Hf2ZrVSe8 (P2/m), Ti substituting for Hf (site 1 of 2), 1 in 4 by rVV10 -> a 6.433 Å, b 3.709 Å, length of lattice vector c 12.25 Å, average bond length at the dopant site (6 nearest neighbors) 2.635 Å, change in average atomic volume -1.045 %
monoclinic Sr2Cu2Zn (C2/m), Au at the Cu position, 1 in 14 by DFT-r2SCAN -> a 7.415 Å, b 9.541 Å, length of lattice vector c 4.292 Å, average bond length at the dopant site (3 nearest neighbors) 2.704 Å, change in average atomic volume 0.393 %
rhombohedral Ga4Al4ON7 (R3m), middle pair by DFT-r2SCAN -> a 6.298 Å, length of lattice vector c 30.86 Å, minimum distance between the two oxygen atoms 4.380 Å
cubic MnCo2Sn (Fm-3m), Ni at the Co position, 1 in 16 by DFT-PBEsol -> a 5.909 Å, average bond length at the dopant site (8 nearest neighbors) 2.576 Å, change in average atomic volume 0.462 %
monoclinic Pt11In5 (P2/m) by DFT-r2SCAN -> a 5.693 Å, b 4.076 Å, length of lattice vector c 11.40 Å
orthorhombic NiSeO4 (Cmcm), Nb at the Se position, 1 in 6 by DFT-r2SCAN -> a 5.481 Å, b 8.171 Å, length of lattice vector c 6.256 Å, average bond length at the dopant site (4 nearest neighbors) 1.847 Å, change in average atomic volume 0.762 %
monoclinic As2Se3 (C2/m), Nb at the As position (3-fold site), 1 in 12 by r2SCAN+rVV10 -> a 13.55 Å, b 3.799 Å, length of lattice vector c 9.626 Å, average bond length at the dopant site (3 nearest neighbors) 2.483 Å, change in average atomic volume 2.053 %
rhombohedral Mg3Pd3In (R-3m), Fe at the Pd position, 1 in 12 by DFT-r2SCAN -> a 8.960 Å, length of lattice vector c 5.487 Å, average bond length at the dopant site (8 nearest neighbors) 2.757 Å, change in average atomic volume 0.137 %
tetragonal TiTaSb (I4/mmm) by DFT-r2SCAN -> a 4.034 Å, length of lattice vector c 14.33 Å
hexagonal ZrNi6Si4 (P-6m2), Al at the Si position (6-fold site), 1 in 12 by DFT-r2SCAN -> a 6.532 Å, length of lattice vector c 3.601 Å, average bond length at the dopant site (6 nearest neighbors) 2.384 Å, change in average atomic volume 0.611 %
Ba2MgO3 (C2/c) by DFT-HSE06 -> a 5.925 Å, b 11.39 Å, length of lattice vector c 12.56 Å, mass density 5.443 g/cc, ⟨dNN⟩ 2.195 Å, β (conventional cell) 92.90 deg
tetragonal Ba2Pt3AuGa4 (P-4m2), Al at the Pt position (4-fold site), 1 in 12 by DFT-r2SCAN -> a 4.530 Å, length of lattice vector c 10.51 Å, average bond length at the dopant site (4 nearest neighbors) 2.721 Å, change in average atomic volume 0.538 %
ErV2Ga4 (I4/mmm) by DFT-PBEsol -> a 6.541 Å, length of lattice vector c 5.139 Å, mass density 8.278 g/cc, ⟨dNN⟩ 2.612 Å, minimum atomic pair distance r_min 2.569 Å [experimental value: a = 6.585, c = 5.237 Å (diffraction)]
2H-TaS2, Hf at the Ta position, 12.5% Hf by r2SCAN+D3(BJ) -> a 3.345 Å, length of lattice vector c 12.12 Å, average bond length at the dopant site (6 nearest neighbors) 2.520 Å, change in average atomic volume 1.682 %
Zn3Ga3Al (R-3) by DFT-r2SCAN -> a 8.090 Å, length of lattice vector c 12.07 Å
tetragonal Zr2Ru3In (P4/mmm), Ni at the Ru position (next to 6 Ru and 8 Zr), 1 in 12 by DFT-r2SCAN -> a 3.258 Å, length of lattice vector c 9.596 Å, average bond length at the dopant site (14 nearest neighbors) 3.002 Å, change in average atomic volume -0.251 %
BeSe, two-dimensional crystal by DFT-r2SCAN -> a 3.653 Å, thickness between the outermost atoms 3.032 Å
trigonal Sc3CoAl3Sn2 (P31m) by DFT-r2SCAN -> a 6.959 Å, length of lattice vector c 4.065 Å
Sc4ZnS2 (P21/m), Cl substituting for S, 1 in 8 by DFT-r2SCAN -> a 3.655 Å, b 12.54 Å, length of lattice vector c 6.254 Å, average bond length at the dopant site (6 nearest neighbors) 2.614 Å, change in average atomic volume 0.019 %
orthorhombic ordered Hf0.25Ti1.75N (Imm2) by DFT-r2SCAN -> a 6.108 Å, b 6.989 Å, length of lattice vector c 7.128 Å, mass density 6.217 g/cc, ⟨dNN⟩ 2.069 Å, minimum atomic pair distance r_min 2.043 Å
V2AlC MAX phase, Ag at the Al position, 1 in 8 by DFT-r2SCAN -> a 2.891 Å, length of lattice vector c 13.21 Å, average bond length at the dopant site (12 nearest neighbors) 2.838 Å, change in average atomic volume 1.217 %
HfSeTe (I-4m2), As substituting for Se, 1 in 8 by DFT-r2SCAN -> a 7.889 Å, length of lattice vector c 11.27 Å, average bond length at the dopant site (3 nearest neighbors) 2.633 Å, change in average atomic volume -0.723 %
hexagonal Sr3RhN3 (P6_3/m), Co at the Rh position, 1 in 4 by DFT-r2SCAN -> a 7.658 Å, length of lattice vector c 5.296 Å, average bond length at the dopant site (3 nearest neighbors) 1.811 Å, change in average atomic volume -0.208 %
hexagonal Sr2NiZn2P3 (P6_3/mmc), Ba at the Sr position, 1 in 12 by DFT-r2SCAN -> a 4.018 Å, length of lattice vector c 23.28 Å, average bond length at the dopant site (12 nearest neighbors) 3.302 Å, change in average atomic volume 0.818 %
cubic LiTaIrAl (F-43m) by DFT-r2SCAN -> a 6.128 Å
Zr5AlC2 (P-6m2) by DFT-r2SCAN -> a 3.305 Å, length of lattice vector c 15.31 Å
HfMoN2 (Pnma) by DFT-r2SCAN -> a 5.481 Å, b 3.026 Å, length of lattice vector c 10.46 Å, mass density 11.59 g/cc, ⟨dNN⟩ 2.153 Å, minimum atomic pair distance r_min 2.108 Å
orthorhombic LaInZnTe3 (Cmcm), B at the Zn position, 1 in 6 by DFT-r2SCAN -> a 4.469 Å, b 15.08 Å, length of lattice vector c 12.18 Å, average bond length at the dopant site (4 nearest neighbors) 2.369 Å, change in average atomic volume -0.407 %
monoclinic CdHgZn2S4 (Pm), Al at the Cd position, 1 in 4 by DFT-r2SCAN -> a 6.844 Å, b 3.970 Å, length of lattice vector c 6.976 Å, average bond length at the dopant site (4 nearest neighbors) 2.285 Å, change in average atomic volume -0.466 %
monoclinic CrTi2TaN4 (P2/m) by DFT-r2SCAN -> a 5.216 Å, b 3.025 Å, length of lattice vector c 5.237 Å, mass density 8.199 g/cc, ⟨dNN⟩ 2.118 Å, avg. distance from Ta to its 6 NNs 2.152 Å
hexagonal CaPt4Al6 (P-6m2), Ge at the Al position (5-fold site), 1 in 18 by DFT-r2SCAN -> a 7.277 Å, length of lattice vector c 4.013 Å, average bond length at the dopant site (5 nearest neighbors) 2.596 Å, change in average atomic volume 0.159 %
thortveitite-type Sc2Ge2O7 (C2/m), Ag substituting for Sc, 25% Ag by DFT-HSE06 -> a 6.331 Å, b 8.903 Å, length of lattice vector c 4.930 Å, average bond length at the dopant site (6 nearest neighbors) 2.154 Å, change in average atomic volume -0.235 %